LuAgSe2 (P212121), +2.4% uniaxial strain along [100], other dimensions held by DFT-PBEsol => calculated smallest direct gap 1.047 eV
rhombohedral Ag₂AlBZrO₆ (No. 160), on the lattice of K2AlBZrO6 by DFT-PBE => mean distance to the nearest neighbour 1.804 Å, mean distance from the Ag site to its first shell of neighbours 2.900 Å
t-ZrO₂, -2% uniaxial strain along [110] by rigid-ion Morse (force field) (remark: doubtful) => energy relative to the unstrained cell 9.025 meV/atom, uniaxial stress, positive in tension -13.23 GPa
tetragonal TaAlO₄ (No. 115), at 8 GPa by DFT-PBE => volume 9.7 Å³ per atom [experimental value: TaAlO4 (C2/m) at ambient pressure: volume = 11.73 Å³/atom (diffraction)]
trigonal TiGeSi₂O₈ (No. 156), at 5 GPa by DFT (LDA) => calculated band gap 4.59 eV
VW2NbS8 (Pmm2), -0.75% biaxial strain in the (010) plane by PBE+D3(BJ) => net moment 0.02 μB per atom
rhombohedral AlCo (No. 166), +0.5% biaxial strain in the (0001) plane by MEAM (force field) => volume 13.3 Å³ per atom
ScCu2 (I4/mmm) by DFT-PBE => density of states within about 0.2 eV of the Fermi level 0.398 states/eV per atom, mean Fermi velocity 5.054 10⁵ m/s